compound  space group  system  measured  functional  result
ordered BaTi0.5Zr0.5O3  P4/mmm  under 4.5 GPa pressure  -  DFT-PBEsol  lattice constant a 4.071 Å; lattice constant c 8.073 Å; density 6.327 g/cm³; mean distance to the nearest neighbour 2.158 Å
Zr3Al3C5  P63/mmc  -1.5% uniaxial strain along [1-100]  unstrained Zr3Al3C5 (P63/mmc): a = 3.347, c = 27.642 Å (powder, X-ray diffraction), density = 5.02 g/cm³ (ceramic)  DFT-PBE  lattice constant a 3.321 Å; lattice constant c 27.78 Å; density 5.142 g/cm³; mean distance to the nearest neighbour 2.138 Å; shortest distance from C to its first shell of neighbours 1.925 Å; longest distance from C to its first shell of neighbours 2.381 Å